According to PET-OMat-S+D3(BJ) (machine-learned potential), Ba2AuSb (Fm-3m) (+1.5% biaxial strain in the (001) plane) has a cell volume per atom of 35.2 Å³ per atom. At the r2SCAN level, SrZnO2 (R-3m) (at 6 GPa) shows a cell volume per atom of 17.2 Å³ per atom. Experiment gives SrZnO2 (Pnma) at ambient pressure a volume of 13.90 Å³/atom (diffraction).